According to r²SCAN, In5GaAs6 (P-4m2) (remark: without LO-TO splitting) has a highest Γ-point phonon frequency of 247 1/cm. According to r²SCAN, CsSrTlI6 (P312) has a V/N of 54.3 Å³ per atom. At the r²SCAN level, Sr2SbBr (R-3m) shows a low-frequency dielectric constant of 13.3. According to r²SCAN, ordered Cd0.25Hg0.75Te (Amm2) ([001], [100] shear strain component = +3.6%) has a minimum optical phonon frequency ω_min at the Γ point (imaginary modes negative) of 16.58 1/cm. At the HSEsol level, CaInVF6 (P312) shows a hole eff. mass (directional harmonic avg.) of 2.002 m₀, a Hill shear modulus of 9.94 GPa, a polycrystalline Young's modulus (Hill) of 27.08 GPa, an elastic stiffness c11 of 67.01 GPa, an elastic stiffness c12 of 45.94 GPa and an elastic stiffness c13 of 21.41 GPa. According to r²SCAN, gold(I) nitride (Au3N) (Pm-3m) has a conduction-band effective mass of 0.33 m₀. According to r2SCAN+rVV10, CsRbPtH2 (R3m) has a V/N of 29.5 Å³ per atom. At the N12 level, YRhNiB2C (I-4m2) shows a V/N of 11.2 Å³ per atom. At the HISS level, BaAg2Si2 (I4/mmm) (remark: without LO-TO splitting) shows a highest Γ-point phonon frequency of 393 1/cm. At the HSE level, ZnSn5 (Cmmm) (remark: without LO-TO splitting) shows a highest Γ-point phonon frequency of 129 1/cm. At the HSE12s level, V3Cr2W7 (Immm) (+2.4% equibiaxial strain in (100)) shows a V/N of 14.6 Å³ per atom. According to TASK, MgGa2SiN4 (Pmm2) has a theoretical minimum direct energy gap of 2.768 eV. According to r2SCAN+SOC, rocksalt hafnium nitride (Fm-3m) (uniaxial strain ε = +0.8% along [111]) has a V/N of 11.6 Å³ per atom. Measurements on unstrained HfN (Fm-3m) find a volume of 11.53 Å³/atom (diffraction). At the DFT-LDA level, RbAg2H2F (I4/mmm) shows a theoretical Eg of 0.86 eV. At the AM05 level, ordered Mo0.5W0.5O3 (P4/n) (remark: doubtful) shows a hole eff. mass (directional harmonic avg.) of 1.798 m₀. According to r²SCAN, ordered Hf1.75Ti0.25N (Imm2) (remark: doubtful: the cell and its end members may not have kept one structure) has an excess enthalpy over a mechanical mixture of P42/mnm Ti2N and P42/mnm Hf2N of 17.22 meV/atom.